At the PET-OMat-S (machine-learned potential) level, galena (PbS) (-1% (001) biaxial strain) shows a V/N of 26.6 A^3/atom. In the lab, unstrained PbS (Fm-3m) shows a volume of 26.15 Å³/atom (diffraction).